When Rh3B (Imm2) is calculated with DFT (r2SCAN), the permittivity at 633 nm (ε1) is -12 and the permittivity at 633 nm (ε2) is 26.
We ran hybrid DFT (HSE06) on ordered Mg0.25Zn0.75Te (I-42m) and found that its calculated least direct gap is 2.46 eV, its calculated band gap with spin-orbit coupling is 2.16 eV and its calculated least direct gap with spin-orbit coupling is 2.16 eV. Measurements on Mg0.25Zn0.75Te (alloy, F-43m) find a band gap of 2.4 eV (UV-vis-NIR transmittance).
We ran DFT (r2SCAN) on Ba2Pd5Au12 (R-3m) and found that its reflectance (450 nm) is 49 %, its reflectance (550 nm) is 51 %, its reflectance (633 nm) is 52 % and its reflectance (650 nm) is 53 %.
We ran DFT (r2SCAN) on ScPt3In2 (Cmmm) and found that its absorption of a small sphere in water (400 to 700 nm) is 16 μm²/μm³ and its absorption of a small sphere in water (700 to 1350 nm) is 5.0 μm²/μm³.
When Sr2VF7 (P21/c) is calculated with r2SCAN+U, the volume is 13 Å³/atom.
We ran r2SCAN+U on Mg14NiCrO16 (Pmmm) and found that its hole mass (along c) is 0.39 m_e and its hole mass (along a) is 3.8 m_e.
When ScRu2Sn (Fm-3m) is calculated with DFT (r2SCAN), the interband ε2 (0.5 eV) is 61, the interband ε2 (0.75 eV) is 31, the interband ε2 (1 eV) is 19, the interband ε2 (1.25 eV) is 7.3, the interband ε2 (1.5 eV) is 8.9 and the interband ε2 (2 eV) is 20.
We ran DFT (r2SCAN) on LaScGa2 (Fm-3m) and found that its absorption of a small sphere in water (400 to 700 nm) is 14 μm²/μm³ and its absorption of a small sphere in water (700 to 1350 nm) is 3.5 μm²/μm³.